| Formula | Symmetry | System | Method | Remark | Result | measured |
|---|---|---|---|---|---|---|
| RuCo5Al4 | P4/mmm | at 5 GPa | MN15-L | - | magnetization M 0.44 μB/atom | - |
| CoPd2PtTe6 | R-3, no. 148 | at a pressure of 2 GPa | DFT-HSE06 | - | volume per atom 22.3 A^3/atom | - |
| RbInBiH | P3m1, no. 156 | - | SG4 | - | lowest optical phonon frequency at Γ (imaginary shown as negative) 62.05 cm^-1 | - |
| Rh4Co4Hg4Al3Ga | P-43m, no. 215 | - | DFT-r2SCAN | - | magnetization M 0.35 μB/atom | - |
| CoFe7B4 | Amm2 | - | PET-OMat-S (machine-learned potential) | - | bulk modulus B 232 GPa | - |
| BaYMn4P4 | P4/mmm | - | DFT-PBEsol | - | heat of formation -0.94 eV atom⁻¹ | - |
| InGaSe2 | P4/mmm | - | DFT-PBEsol | - | elastic modulus C13 50.51 GPa; elastic modulus C33 101.4 GPa; elastic modulus C44 17.40 GPa; Voigt-Reuss-Hill Poisson ratio ν_VRH 0.349; polycrystalline longitudinal elastic wave velocity v_l 3.738 km/s; isotropic aggregate V_S 1.799 km/s | - |
| Fr2PdF5 | P4/mmm, no. 123 | - | DFT-r2SCAN | - | a 6.543 Å; c-axis length 4.327 Å; density ρ 5.804 g/cm3; average nearest-neighbour interatomic distance 2.296 Å | - |
| Pd2TeSeO6 | Cm, no. 8 | ε_[010] = -1%, uniaxial | rev-vdW-DF2 | - | calculated lowest direct bandgap 0.827 eV | - |
| CrIrPd6 | P4/mmm, no. 123 | - | DFT-r2SCAN | doubtful; without LO-TO splitting | highest-frequency Γ mode without LO–TO splitting 216 cm^-1 | - |
| Co2Pt2NiAl | C2/m | spins parallel | DFT-PBEsol | - | magnetization M 0.62 μB/atom | - |
| SnS | P-6m2, no. 187 | - | vdW-DF-cx | - | density of states N(E) averaged over approximately E_F ± 0.2 eV 0.253 states/eV per atom; Fermi-surface average of v_F 6.577 10⁵ m/s; shear modulus (VRH average) 16.59 GPa; Young's modulus (Voigt–Reuss–Hill average) 44.96 GPa; elastic modulus C11 54.07 GPa; elastic modulus C12 38.18 GPa | SnS (Pnma): shear modulus = 23.11 GPa (polycrystal, 97% dense, ultrasonic speeds), Young's modulus = 39.6 GPa (ultrasonic pulse echo) |